| formula | space group | case | functional | remark | result | experiment |
|---|---|---|---|---|---|---|
| B19 MoIr | Pmma | +2% biaxial strain in the (001) plane | r2SCAN | - | D(E) averaged from about 0.2 eV below to about 0.2 eV above EF 0.658 states/eV per atom; mean carrier speed at the Fermi energy 5.865 10⁵ m/s; strain-induced change in total energy 24.41 meV per atom; mean in-plane stress σ∥ (positive = tensile) 12.58 GPa | - |
| tetragonal ordered Mg0.4Zn0.6Te | I-4m2, no. 119 | - | r2SCAN+D3(BJ) | - | E_form -0.7 eV atom⁻¹ | - |
| rhombohedral Sb | R-3m | +3.38% shear strain between [1-100] and [0001] | PBEsol | without LO-TO splitting | top zone-centre optical mode 140 cm⁻¹ | unstrained Sb (rhombohedral beta-phase (grey arsenic type), R-3m): highest zone-centre phonon 149.2 cm⁻¹ (Raman spectroscopy) |
| tetragonal Ba-Mg-Zn compound BaMgZn | P4/nmm, no. 129 | - | HSE06 | - | calculated energy gap 0.0 eV | - |
| hexagonal rubidium potassium lithium phosphide (RbKLiP) | P6_3mc, no. 186 | - | HISS | doubtful: it relaxed to a cell whose proportions differ from the given one's by over 8% | incompressibility 11 GPa | - |
| Rb2TaCl6 | Fm-3m | - | PBEsol | - | Hill-averaged Poisson ratio 0.268; vL (polycrystal) 2.487 km s⁻¹; vt (polycrystal) 1.400 km s⁻¹; Debye temperature (elastic) 153.9 K | - |
| orthorhombic SiCN2 | Pmn2_1, no. 31 | under biaxial strain of +2% in the (001) plane | PBEsol | without LO-TO splitting | top zone-centre optical mode 1138 cm⁻¹ | - |
| hexagonal potassium scandium telluride (KScTe2) | P6_3/mmc, no. 194 | - | HSEsol | - | electron effective mass 0.55 mₑ | - |
| Mg2Cd2ZnSe5 | Imm2 | - | CAM-B3LYP+SOC | - | calculated smallest direct gap 4.681 eV | - |
| PbRuTeO6 | P312 | +2% biaxial strain in the (0001) plane | SevenNet-0 (machine-learned potential) | - | volume 15 A^3/atom | - |
| tetragonal ordered Sn0.25Ge0.125Si0.625 | P-42m, no. 111 | - | SevenNet-0 (machine-learned potential) | - | E_form 0.1 eV atom⁻¹ | - |
| trigonal ordered MgS0.5Te0.5 | P3m1, no. 156 | -3% strain along the [0001] axis, no transverse cell relaxation | r2SCAN | without LO-TO splitting | top zone-centre optical mode 382 cm⁻¹ | - |
| Ba4O3F2 | C2/m | - | r2SCAN+D4 | - | calculated smallest direct gap 3.522 eV | - |
| tetragonal La2Rh4NiPdB2 | I4/mmm, no. 139 | +3% strain along the [001] axis, no transverse cell relaxation | PBEsol | - | D(E) averaged from about 0.2 eV below to about 0.2 eV above EF 0.203 states/eV per atom; strain-induced change in total energy 11.21 meV per atom; tension-positive uniaxial stress 7.691 GPa | - |
| tetragonal Ti-Ir-Au compound Ti4IrAu | P4/mmm, no. 123 | - | r2SCAN-L | - | volume 16 A^3/atom | - |
| tetragonal La-Ag-Ga compound LaAg2Ga2 | I4/mmm, no. 139 | - | r2SCAN | - | theoretical density 7.790 g/cc; mean distance to the closest neighbouring atom 2.714 Å; lattice parameter a 4.489 Å; c-axis length 10.45 Å; mean Ga-site bond distance (CN = 5) 2.601 Å | - |